DFT results

## Sc4PtCu2Ga (R-3m), (10-10) surface, 4.0 Å film
r2SCAN+SOC results
remark: doubtful: it includes the strain energy of another functional's geometry
surface energy per unit area: 1.55 J/m2

## B-Gd₂O₃, Ba substitutional on Gd (site 2 of 3), site fraction 1/12
PBE0 results
calculated largest gap near EF: 4.608 eV
calculated electronic gap between occupied and empty levels: 0.976 eV
net spin magnetisation per cell: 76 μ_B
largest local spin magnetic moment μ_spin: 6.926 μ_B
observed: Gd2O3 (C2/m): optical gap = 5.1 eV (roughly, at an unstated temperature, by electron energy-loss spectroscopy, on a thinned polycrystal)

## AlGa₅N₅P (P1)
DFT (PBEsol) results
V/N: 12.5 Å³ per atom

## In6N4PAs (P3m1), O substituting for N (site 3 of 4), 1 in 12
mBEEF results
remark: doubtful
net spin magnetisation per cell: 0.000 μ_B
largest local spin magnetic moment μ_spin: 0.000 μ_B

## ordered In₀.₃₇₅Ga₀.₁₂₅Al₀.₅N (P-4), neutral antisite Ga on the In sublattice (site 2 of 2), relative to the pure elements, supercell of 32 atoms
DFT (r2SCAN) results
ΔEf: -0.99 eV

## Ca4ZnO5 (I4), (100) surface, 11.0 Å film
DFT (r2SCAN) results
surface energy per unit area: 1.02 J/m2

## ScZrPSe (R3m), (11-20) surface, 7.3 Å film
hybrid DFT (HSE06) results
remark: doubtful: it includes the strain energy of another functional's geometry
surface energy per unit area: 1.35 J/m2

## BaPtZn3 (I4mm)
PET-OMAD-S (machine-learned potential) results
elastic stiffness coefficient c44: 28.44 GPa
ν_VRH: 0.354
longitudinal sound velocity vl (polycrystalline): 3.219 km s⁻¹
transverse sound velocity vt of the polycrystalline aggregate: 1.532 km s⁻¹
θD from the mean sound velocity: 186.8 K

## ordered ScHf₀.₅Zr₀.₅IrCo (P-4m2)
AM05 results
density of states N(E) averaged over approximately EF ± 0.4 eV: 0.748 states/eV per atom

## NiAuSnBi (P3m1)
MACE-MPA-0 (machine-learned potential) results
VRH shear modulus G: 28.32 GPa
Young's modulus (Voigt–Reuss–Hill average): 76.26 GPa
elastic stiffness coefficient c11: 119.6 GPa
elastic stiffness coefficient c12: 69.67 GPa
elastic stiffness coefficient c13: 59.12 GPa
elastic stiffness coefficient c33: 130.3 GPa

## MgBeSe₂ (Cm)
OFR2 results
calculated direct gap Eg,dir: 3.105 eV

## Mo₃Ga₂B₂ (Immm)
SevenNet-0 (machine-learned potential) results
V/N: 12.4 Å³ per atom

## Ta₇Mo (P-1), vanadium substitutional on Ta (next to 4 Mo and 4 Ta), site fraction 1/28
hybrid DFT (HSE06) results
density of states N(E) averaged over approximately EF ± 0.4 eV: 0.975 states/eV per atom

## MgB₄ (Pnma), Y substitutional on Mg, site fraction 1/8
optB88-vdW results
remark: doubtful: it includes the strain energy of another functional's geometry
substitution energy: -0.79 eV

## ordered Sc₀.₆Al₀.₄N (R-3m), C substitutional on N (site 3 of 3), site fraction 1/20
DFT (PBEsol) results
substitution energy: 4.22 eV

## MnFe₃N₄ (I-42m), Co substitutional on Mn, site fraction 1/4
r2SCAN+rVV10 results
density of states N(E) averaged over approximately EF ± 0.4 eV: 0.666 states/eV per atom

## MgPd2Cu (P4/mmm), neutral Mg vacancy, 32-atom cell
r2SCAN+SOC results
density of states N(E) averaged over approximately EF ± 0.4 eV: 0.266 states/eV per atom

## FeCo₂Pt₅Ni₂ (P4/mmm)
DFT (r2SCAN) results
elastic stiffness coefficient c13: 173.9 GPa
elastic stiffness coefficient c33: 316.2 GPa
elastic stiffness coefficient c44: 119.6 GPa
largest local spin magnetic moment μ_spin: 3.263 μ_B
ν_VRH: 0.309
longitudinal sound velocity vl (polycrystalline): 4.816 km s⁻¹

## ScRu₂Ga₂ (P4/mbm), Ge substitutional on Ga, site fraction 1/12
N12 results
remark: doubtful: it includes the strain energy of another functional's geometry
substitution energy: -0.08 eV

## alpha-Ga₄GeO₈, Se substitutional on O (next to 1 Ga and 2 Ge), site fraction 1/24
hybrid DFT (HSE06) results
calculated largest gap near EF: 3.403 eV
calculated electronic gap between occupied and empty levels: 3.403 eV

## (100)-oriented U₃O₈ surface (Cmmm), 3.5 Å thin film
PBEsol+U results
total magnetic moment per atom: 0.18 μ_B/atom

## Lu2Si2O7 (C2/m), Mn substituting for Lu, 1 in 6
DFT (PBEsol) results
net spin magnetisation per cell: 4 μ_B
largest local spin magnetic moment μ_spin: 3.413 μ_B

## (001)-oriented FeTeO₃F surface (P2₁/c), 18.5 Å thin film
r2SCAN+rVV10 results
remark: not the ground state
electron affinity χ: 4.93 eV

## Ru2PtNiAl4 (P4mm), Pd substituting for Ru (14-fold site), 1 in 8
r2SCAN+rVV10 results
remark: doubtful
substitution energy: -0.59 eV

## Ga₃SiCN₃ (Pm), neutral antisite N on the Ga sublattice (site 1 of 3), supercell size: 32 atoms
DFT (PBEsol) results
calculated electronic gap between occupied and empty levels: 0.227 eV

## Mg2CuNiGe2 (Ibam)
r2SCAN+rVV10 results
V/N: 15.8 Å³ per atom

## NaAlP₂S₆ (Fdd2), neutral vacancy on the Al sublattice, relative to the pure elements, supercell of 40 atoms
DFT (PBEsol) results
ΔEf: 5.50 eV

## (11-20)-oriented V₄AuSiC₂ surface (P-6m2), 7.3 Å thin film
r2SCAN+SOC results
vacuum work function: 4.16 eV

## C11b Ti₂Pd, Y substitutional on Ti, site fraction 1/18
r2SCAN+SOC results
density of states N(E) averaged over approximately EF ± 0.4 eV: 0.728 states/eV per atom

## CaC4O4 (I41/amd), (110) surface, 4.9 Å film
hybrid DFT (HSE06) results
ionization potential: 7.84 eV

## (100)-oriented Ru₃Rh surface (Imm2), 5.4 Å thin film
DFT (r2SCAN) results
density of states N(E) averaged over approximately EF ± 0.2 eV: 1.445 states/eV per atom

## (010)-oriented In₂Au₂Sn surface (P2₁/m), 7.1 Å thin film
DFT (LDA) results
calculated bandgap: 0.00 eV